Volume: theory against experiment

### C2H3F2NO (P21/c)
| source | value | notes |
|---|---|---|
| r²SCAN+rVV10 | 8.89 Å³/atom | calculated |
| lab | 10.11 Å³/atom | diffraction |

### CsEr6CI12 (R-3)
| source | value | notes |
|---|---|---|
| HSE06 | 37.43 Å³/atom | calculated |
| r²SCAN+rVV10 | 35.43 Å³/atom | calculated |
| r2SCAN | 36.98 Å³/atom | calculated |
| lab | 36.84 Å³/atom | diffraction |

### TiS (R-3m)
| source | value | notes |
|---|---|---|
| PET-OMat-S (machine-learned potential) | 15.27 Å³/atom | calculated |
| PBE | 15.24 Å³/atom | calculated |
| PBEsol | 14.64 Å³/atom | calculated |
| lab | 14.86 Å³/atom | diffraction |

### Cs2SiSe4 (C2/m)
| source | value | notes |
|---|---|---|
| r2SCAN | 36.55 Å³/atom | calculated |
| PBEsol | 34.69 Å³/atom | calculated |
| PBE | 38.44 Å³/atom | calculated |
| lab | 35.12 Å³/atom | 298 K, diffraction |

### AgTiF6 (P-1)
| source | value | notes |
|---|---|---|
| PBEsol | 14.55 Å³/atom | calculated |
| PBE | 15.87 Å³/atom | calculated |
| r2SCAN | 13.85 Å³/atom | calculated |
| lab | 14.10 Å³/atom | diffraction |

### Ba2DyBiO6 (Fm-3m)
| source | value | notes |
|---|---|---|
| PBE | 16.38 Å³/atom | calculated |
| r2SCAN | 15.95 Å³/atom | calculated |
| PBEsol | 15.83 Å³/atom | calculated |
| lab | 15.81 Å³/atom | diffraction |

### EuBN2 (R-3c)
| source | value | notes |
|---|---|---|
| r2SCAN | 11.9 Å³/atom | calculated |
| lab | 11.67 Å³/atom | 293 K, diffraction |

### TlV2O4(IO3)3 (Ima2)
| source | value | notes |
|---|---|---|
| r²SCAN+rVV10 | 14.63 Å³/atom | calculated |
| r2SCAN | 15.21 Å³/atom | calculated |
| lab | 15.23 Å³/atom | 293 K, diffraction |

### NaZnPO4 (P21/c)
| source | value | notes |
|---|---|---|
| r2SCAN | 13.63 Å³/atom | calculated |
| PBEsol | 13.78 Å³/atom | calculated |
| r²SCAN+rVV10 | 13.39 Å³/atom | calculated |
| lab | 12.75 Å³/atom | diffraction |

### NaU(SO4)2·H2O (P3221)
| source | value | notes |
|---|---|---|
| r²SCAN+U | 12.39 Å³/atom | calculated |
| lab | 12.30 Å³/atom | 296 K, diffraction |

### (C10H10N2)(C4O4) (P-1)
| source | value | notes |
|---|---|---|
| r²SCAN+rVV10 | 9.1 Å³/atom | calculated |
| lab | 9.64 Å³/atom | 180 K, diffraction |
| lab | 9.91 Å³/atom | 293 K, diffraction |

### C8H2O4Cl4 (P21/c)
| source | value | notes |
|---|---|---|
| r²SCAN+rVV10 | 13.49 Å³/atom | calculated |
| lab | 14.60 Å³/atom | 296 K, diffraction |